Simulation summary

ordered HgSe$_{0.5}$Te$_{0.5}$ (space group R3m, no. 160), Zn$_{Hg}$ defect (next to 1 Se and 3 Te), 1/14 substitution by r2SCAN => cell parameter a 4.493 Å, unit-cell edge length c 21.99 Å, average distance from the dopant site to its 4 nearest neighbors 2.593 Å, change in cell volume per atom -1.683 %
La$_3$GdPt$_4$Bi$_4$ (space group P$\bar{4}$3m, no. 215), Zn$_{Pt}$ defect, 1/8 substitution by PBE => cell parameter a 6.955 Å, average distance from the dopant site to its 8 nearest neighbors 3.057 Å, change in cell volume per atom 1.131 %
khatyrkite (Al$_2$Cu) by PBEsol => cell parameter a 5.998 Å, unit-cell edge length c 4.829 Å; vs measured: a = 6.06, c = 4.87 Å (θ)
CaCuO$_2$ (space group P4/mmm, no. 123), Sb$_{Ca}$ defect, 1/8 substitution by PBEsol => cell parameter a 3.849 Å, unit-cell edge length c 3.174 Å, average distance from the dopant site to its 8 nearest neighbors 2.494 Å, change in cell volume per atom 1.933 %
MgZnSnO4 (space group Imma) by PBEsol => cell parameter a 6.078 Å, lattice parameter b 6.104 Å, unit-cell edge length c 8.599 Å, density 5.671 g/cc, mean nearest-neighbour distance 2.006 Å, average distance from Mg to its 6 nearest neighbors 2.084 Å
BiSb$_3$SeTe$_5$ (space group Cm, no. 8), P$_{Se}$ defect, 1/4 substitution by PBE+D3(BJ) => cell parameter a 7.318 Å, lattice parameter b 4.225 Å, unit-cell edge length c 19.94 Å, average distance from the dopant site to its 6 nearest neighbors 2.885 Å, change in cell volume per atom -1.605 %
Au (space group Im-3m), Hf substituting for Au, 1 in 32 by PBEsol => cell parameter a 3.266 Å, average distance from the dopant site to its 8 nearest neighbors 2.835 Å, change in cell volume per atom 0.386 %
Pd$_5$CdSe (space group P4/mmm, no. 123), Al$_{Cd}$ defect, 1/4 substitution by PBE => cell parameter a 4.056 Å, unit-cell edge length c 7.082 Å, average distance from the dopant site to its 12 nearest neighbors 2.797 Å, change in cell volume per atom -1.173 %
CdTe (space group P3m1), Bi substituting for Te, 1 in 18 by PBEsol => cell parameter a 4.576 Å, unit-cell edge length c 7.571 Å, average distance from the dopant site to its 4 nearest neighbors 2.824 Å, change in cell volume per atom 0.269 %
CsMn$_2$P$_2$ (space group I4/mmm, no. 139) by PBE => cell parameter a 3.817 Å, unit-cell edge length c 14.79 Å; vs measured: a = 4.074, c = 14.12 Å (10 K, X-ray powder diffraction)
Mg$_2$C$_2$O$_3$Se$_3$ (space group C2, no. 5), F$_{O}$ defect (3-fold site), 1/9 substitution by PBE => cell parameter a 8.534 Å, lattice parameter b 7.938 Å, unit-cell edge length c 6.118 Å, average nearest-neighbor distance at the doped site 1.504 Å, change in cell volume per atom 0.686 %
WSTe (space group P6$_3$mc, no. 186) by PBE+D3(BJ) => cell parameter a 3.314 Å, unit-cell edge length c 12.81 Å, density 9.363 g/cc, mean nearest-neighbour distance 2.520 Å, average interlayer spacing 6.405 Å
InN (indium mononitride) (space group Cmc2$_1$, no. 36), S$_{N}$ defect, doped at 1 in 16, biaxially strained by -2.25% in the (11$\bar{2}$0) plane by PBEsol => cell parameter a 3.684 Å, lattice parameter b 5.992 Å, unit-cell edge length c 5.588 Å, average distance from the dopant site to its 4 nearest neighbors 2.484 Å, change in cell volume per atom 2.302 %
MgZn2O3 (space group Cm), Ga substituting for Zn (site 3 of 4), 12.5% Ga by PBEsol => cell parameter a 11.83 Å, lattice parameter b 3.265 Å, unit-cell edge length c 7.679 Å, average distance from the dopant site to its 4 nearest neighbors 1.896 Å, change in cell volume per atom 1.079 %
Bi2Sb4Se3Te6 (space group C2/m) by PBE+D3(BJ) => cell parameter a 19.75 Å, lattice parameter b 4.215 Å, unit-cell edge length c 13.83 Å, density 6.990 g/cc, mean nearest-neighbour distance 2.988 Å, angle β between the conventional lattice vectors a and c 128.1 °
ordered Mg$_{0.125}$Zn$_{0.875}$O (space group Pm, no. 6) by PBE => cell parameter a 7.766 Å, lattice parameter b 3.293 Å, unit-cell edge length c 7.766 Å